1. brown phase BaCuNd2O5: B3LYP (remark: 4f levels left out) calculated least direct gap 4.27 eV
2. rock salt lead(II) selenide, r2SCAN+rVV10 optimized structure: G₀W₀@r²SCAN, plus r²SCAN's shift by spin-orbit coupling calculated least direct gap 0.32 eV [experiment: smallest direct gap = 0.29 eV (rocksalt, 300 K, direct)]
3. HgIn2Se4 [I-4]: HSE06, corrected for spin-orbit coupling calculated least direct gap 1.35 eV [experiment: band gap = 1.58 eV (experimental column of Table 2)]
4. tetragonal spinel LiZnNbO4 [P4322]: GGA-PBE calculated least direct gap 3.01 eV